Computed values

[PBE+D3(BJ)] NaSbTe2 [R-3m]: volume = 30.4 Å^3/atom
[PET-OMat-S (machine-learned potential)] triclinic ordered Mg0.5Zn0.5Te [P1], Cm ordering, 58% unlike pairs: volume = 32.0 Å^3/atom
[r²SCAN] trigonal In3P2As [P3m1]: volume = 26.6 Å^3/atom
[PBE+U] monoclinic Pb2NiNb2O8 [P21/m]: volume = 17.0 Å^3/atom
[PET-MAD-S 1.6 (machine-learned potential)] MoSiC2 [R3m], +2.4% biaxial strain in the (10-10) plane: volume = 11.9 Å^3/atom
[PET-OMAD-S (machine-learned potential)] C40 TaSi2 [P6422], -1.5% axial strain in the [1-100] direction: volume = 14.2 Å^3/atom [measured: unstrained TaSi2 (P6422): volume 14.47 Å³/atom (diffraction)]
[MACE-MPA-0 (machine-learned potential)] monoclinic InGaO3 [Cm]: volume = 12.5 Å^3/atom [measured: InGaO3 (P63/mmc): volume 11.42 Å³/atom (diffraction)]
[PBE] cubic Ag2LiScI6 [Fm-3m], pressure: 6 GPa: volume = 30.4 Å^3/atom
[revPBE+D3(BJ)] orthorhombic ordered Cd0.5Hg0.5Se0.5Te0.5 [Pmm2], (001) in-plane biaxial strain of -1%: volume = 31.5 Å^3/atom
[CHGNet 0.3.0 (machine-learned potential)] tetragonal Cr4MnFeB4 [P4/m], +0.75% axial strain in the [001] direction: volume = 8.8 Å^3/atom
[r²SCAN] InCu3O2 [R-3m], +2.4% biaxial strain in the (0001) plane: volume = 16.0 Å^3/atom
[EAM (force field)] monoclinic ordered W0.125Mo0.875 [P2/m], (100) in-plane biaxial strain of -1.2%: volume = 15.5 Å^3/atom
[LDA] tetragonal La2AgInSb4 [P-4m2]: volume = 26.3 Å^3/atom
[PET-OMat-S (machine-learned potential)] TiTaCo2Al8 [Imm2], +2% biaxial strain in the (001) plane: volume = 15.0 Å^3/atom
[SevenNet-0 (machine-learned potential)] Cu4GeSiO8 [I-4] (remark: doubtful: it relaxed to a cell whose proportions differ from the given one's by over 8%): volume = 11.9 Å^3/atom
[MACE-MPA-0 (machine-learned potential)] orthorhombic SnSi5 [Imm2], pressure: 1 GPa: volume = 22.5 Å^3/atom
[PET-MAD-S 1.6 (machine-learned potential)] monoclinic ordered GeS0.5Te0.5 [Cm], pressure: 8 GPa: volume = 20.9 Å^3/atom
[PET-OMat-S+D3(BJ) (machine-learned potential)] monoclinic ordered Ge0.25Si0.75O2 [C2], -2.4% axial strain in the [100] direction: volume = 13.7 Å^3/atom
[PET-OMat-S+D3(BJ) (machine-learned potential)] AgAl5S8 [F-43m]: volume = 18.2 Å^3/atom
[MS2] cubic RuNi2Ge [Fm-3m]: volume = 12.0 Å^3/atom
[MACE-MPA-0 (machine-learned potential)] tetragonal Hf4CrN5 [I4/m]: volume = 11.2 Å^3/atom
[PET-MAD-S 1.6+D3(BJ) (machine-learned potential)] Tl2PbSnICl5 [Pmmm]: volume = 36.1 Å^3/atom
[LDA] Ba2SbTaO6 [Fm-3m]: volume = 14.8 Å^3/atom
[optB88-vdW] tetragonal Au3Na5O4 [I4/mmm]: volume = 15.8 Å^3/atom